Calculated properties

PBE predicts that rock-salt GeSe in Fm-3m has a volume of 23 Å³ per atom. When GeSe (Pnma) is measured, the volume is 22.57 Å³/atom (diffraction).